Simulation summary

1. mullite-type Bi2Al4O9: HSE06 (remark: without LO-TO splitting) highest optical phonon frequency at Γ 934 cm^-1; vs experiment: highest zone-centre phonon 922 cm⁻¹ (powder, FTIR absorption peak)
2. triclinic Cu2CdZn3Ga2S8 (space group P1): r2SCAN mean atomic volume 20 A^3/atom
3. MgScO(BO3) (space group Pnma), gap: G0W0, wavelength: 589, thickness: 500: r²SCAN with independent particles and G0W0's gap, at long wavelengths zero-frequency IPA refractive index n(0) 1.71, IPA birefringence Δn(0) in the static limit 0.014
4. monoclinic Ca2(O2)F2 (space group C2/m): r2SCAN lattice thermal conductivity along the a axis at 300 K from the Boltzmann transport equation with r2SCAN 9.76 W/(m·K), phonon thermal conductivity along b at 300 K from r²SCAN Boltzmann transport calculations 9.76 W/(m·K), phonon thermal conductivity along the c axis at 300 K from r2SCAN Boltzmann transport calculations 8.72 W/(m·K), Λ_50 at 300 K (phonon BTE, r2SCAN) 13.0 nm, mean κ_lat at 300 K with no phonon–isotope scattering (r2SCAN phonon BTE) 9.57 W/(m·K), four-phonon scattering fraction for heat-carrying modes at 300 K from the Boltzmann transport equation with r2SCAN 9.7 %
5. B20 PtAl (space group P213): r2SCAN formation enthalpy -1.1 eV per atom; vs experiment: formation enthalpy -47.95 kcal/mol (298 K)
6. orthorhombic ScAl3N4 (space group Amm2): r2SCAN theoretical density 3.31 g/cm^3, energy relative to competing phases 201 meV/atom, atomisation energy per atom 5.81 eV per atom
7. delta1-lithium zinc phosphate: DD-r²SCANH with spin-orbit coupling calculated electronic band gap 8.7 eV
8. cubic ScHf3N4 (space group Pm-3m): the Boltzmann equation for a metal (on r²SCAN's electron-phonon coupling, with PBEsol's spin-orbit correction) conduction-electron mean free path at 300 K calculated with r2SCAN plus any correction for spin-orbit interaction 6.5 nm, r2SCAN electron-phonon resistivity at 300 K, SOC-corrected where applicable 12.71 uOhm cm, r2SCAN resistivity of a square wire of width 8 nm at 300 K, including any spin-orbit correction 20.0 uOhm cm, τ_Drude (300 K, r2SCAN, SOC-corrected where applicable) 6.0 fs, resistivity along the most resistive direction divided by that along the least resistive (r²SCAN, any spin-orbit correction included) 1.00, phonon-limited resistivity at 300 K along the most conductive direction (r2SCAN, with any spin-orbit correction) 12.71 uOhm cm
9. hawleyite (cadmium sulfide): AMSET without the carriers' screening of phonons (r²SCAN's bands fitted to HSE06's, with spin-orbit coupling) μ_e (AMSET, 900 K) 49 cm²/Vs, maximum n-type power factor at 900 K (AMSET) 4.0 μW/(cm K²), AMSET thermopower at n = 10¹⁹ cm⁻³ and T = 900 K -224 μV/K, peak dimensionless figure of merit for electron carriers at 900 K with an assumed phonon thermal conductivity κ_ph 0.29, second-best-axis μ_n at 900 K computed with AMSET 49 cm²/Vs, polar optical phonon scattering rate of electrons in the pure crystal at 900 K 169.8 per ps
10. BaLa2PtO5 (space group P4/mbm): DD-RSH-CAM with spin-orbit coupling calculated DD-RSH-CAM E_g(min. direct) − E_g(fundamental) 0.15 eV
11. orthorhombic Fe2O(SO4)2 (space group Cmce): r²SCAN+U magnetic moment per atom 0.0 μ_B/atom
12. La2Pd4GaGe3 (space group P4mm): r2SCAN formation enthalpy -0.9 eV per atom
13. orthorhombic Ta3Mo (0 1 5) (space group Immm): r2SCAN surface formation energy 3.0 J m-2
14. rhombohedral Cd4ZnS5 (space group R3m): r²SCAN+rVV10 magnetic moment per atom 0.0 μ_B/atom
15. tetragonal Li2CaHfF8 (space group I-4): r²SCAN+rVV10 formation enthalpy -3.9 eV per atom
16. orthorhombic cadmium titanate (0 1 0) (space group Pnma): r2SCAN surface formation energy 1.1 J m-2
17. orthorhombic Ag3Te2S (1 0 0) (space group Cmcm): r²SCAN+rVV10 surface formation energy 0.3 J m-2
18. L21 Co2TiSi: r2SCAN hyperbolic window width ΔE 0.00 eV, CIELAB chroma 9, lightness in CIE L*a*b* colour space 74, red–green coordinate a* -1, b* -9, lowest plasma energy ħω_p over all polarisations 2.98 eV
19. monoclinic chromium(II,III) fluoride (space group C2/c): r2SCAN highest magnetic moment on any atom 3.03 Bohr magnetons, net magnetization 0.00 T, energy advantage of parallel spin alignment over the best alternative arrangement -12 meV per magnetic atom; vs experiment: ordered moment 3.59 μB (for Cr, 2 K, neutron powder diffraction)
20. hexagonal Cd(SH)Br (space group P63mc): r²SCAN+rVV10 formation enthalpy -0.6 eV per atom
21. monoclinic CeTi2O6 (space group C2/c): HSE06 calculated electronic band gap 3.2 eV; vs experiment: CeTi2O6 (C2/m): band gap 2.7 eV
22. hexagonal Ni6GeSb (space group P-6m2): r2SCAN net transport spin polarization along the majority-spin direction 0.00 %, lowest Drude plasma frequency in any crystal direction 3.44 eV, ħω_p (largest principal component) 6.15 eV, electron mean free path–resistivity product λρ_0 11.2 10⁻¹⁶ Ω m², ρ × λ (best axis) 6.0 10⁻¹⁶ Ω m², ρλ along the worst axis 19.8 10⁻¹⁶ Ω m²
23. orthorhombic Ag2HgSiO4 (space group Fmm2): r2SCAN magnetic moment per atom 0.0 μ_B/atom
24. tetragonal hafnium oxide (space group P42/nmc): Boltzmann equation in r²SCAN ratio of coherence conductivity κ_c to total lattice thermal conductivity κ_L at 300 K (BTE with the r2SCAN functional) 12.02 %, ratio of largest to smallest principal lattice thermal conductivity at 300 K from the phonon Boltzmann equation at the r²SCAN level 1.20, smallest principal value of the lattice thermal conductivity tensor at 300 K calculated with the r²SCAN functional 3.47 W/(m·K), r2SCAN BTE mode-averaged phonon linewidth normalized by frequency at 300 K 7.24 %, mean κ_lat at T = 300 K obtained by solving the phonon Boltzmann equation with r2SCAN force constants 3.92 W/(m·K); vs experiment: HfO2 (phase not stated): thermal conductivity 1.73 W/(m K) (ceramic)
25. AgCuAl2S4 (space group I-4): r²SCAN+rVV10 magnetic moment per atom 0.0 μ_B/atom
26. tetragonal NaBa4Al2B8O18Br3 (space group P42nm): r²SCAN0 magnetic moment per atom 0.0 μ_B/atom
27. orthorhombic CsYHgSe3 (space group Cmcm): HSEsol mean atomic volume 31 A^3/atom; vs experiment: volume 30.65 Å³/atom (153 K, diffraction)
28. cubic SrW4O12 (space group Im-3m), temperature: 300, grain: 20, mass of: Sr, mass: 1.0: Boltzmann equation in r²SCAN, with Sr's mass set to 1 (remark: without scattering by electrons; metallic, and in good metals electrons carry most of the heat; the lattice part leaves out scattering by electrons, so may be too high) b-axis lattice thermal conductivity at 300 K (BTE, r2SCAN) with the atomic mass of one element changed 28.91 W/(m·K), phonon thermal conductivity in the c direction at 300 K from the BTE with r2SCAN force constants and one element assigned a different mass 28.91 W/(m·K), mean LTC at 300 K and 20 nm grain size from BTE calculations with the r2SCAN meta-GGA after changing one element's atomic mass 10.97 W/(m·K)
29. hexagonal Fe6Ge2Si (30-32) (space group P-62m): r2SCAN surface formation energy 1.6 J m-2
30. TmZr2Pb (space group Cmcm): r2SCAN K_0 79 GPa
31. hexagonal Mg2RhSi (space group P63/mmc): r2SCAN K_0 100 GPa
32. tetragonal PtTl2 (space group I4/mcm): r2SCAN K_0 75 GPa